Calculated properties

According to HISS, AuZnGa2 [#63] (lattice parameters set to CuZnGa2 values) has an average DOS within approximately ±0.2 eV of the Fermi level of 0.228 states/eV per atom. According to PET-OMat-S (machine-learned potential), Zr3Sc3Rh4In6 [Amm2] has a mean atomic volume of 20.2 Å3/atom. At the DFT-HSE06 level, AgCd2GaS4 [Pmn21] (-2.4% uniaxial strain along [001]) shows a calculated lowest direct bandgap of 2.322 eV. As measured, unstrained AgCd2GaS4 (Pmn21) has a band gap of 2.28 eV (single crystal, 297 K, optical absorption edge). According to DFT (LDA), ordered Hg0.5Zn0.5Se [#186] has a mean atomic volume of 24.6 Å3/atom. According to DFT-HSE06, Ta2RhTe6 [#12] (remark: doubtful: it includes the strain energy of another functional's geometry) has a heat of formation of -0.44 eV/atom. At the DFT-HSE06 level, CoNiInSb [#51] (remark: doubtful: the cells may be in different spin or electronic states, so their differences needn't come from the stated change) shows an average DOS within approximately ±0.2 eV of the Fermi level of 0.319 states/eV per atom, a spin polarization near the Fermi level of 8.37 % and a largest on-site spin moment of 1.641 μB. According to PBEsol+DMFT, Nb2N [#141] has a largest persistent d-electron local moment in the paramagnet of 0.078 μB, a largest instantaneous d-electron local moment of 1.667 μB and a mass enhancement m*/m of 1.105. At the r²SCAN+D3(BJ) level, CsPbBr3 [#127] shows an electron effective mass of 0.25 m0. According to DD-r²SCANH, Al3N2As [#36] (+0.75% isotropic strain within the (001) plane) has a calculated E_gap of 3.06 eV. At the DFT-HSE06 level, Mg2Zn3S2Te3 [R3m] (-2% uniaxial strain along [1-100]) shows a calculated lowest direct bandgap of 1.529 eV, a ΔE vs. the undeformed cell of 2.145 meV per atom and an axial stress under uniaxial loading (tensile positive) of -1.209 GPa. According to DFT-r2SCAN, Cu2CdSiS4 [C2] has a ΔE vs. I-42m order of 20.12 meV per atom. At the N12-SX level, InB2N2Sb [#156] shows an average DOS within approximately ±0.2 eV of the Fermi level of 0.122 states/eV per atom.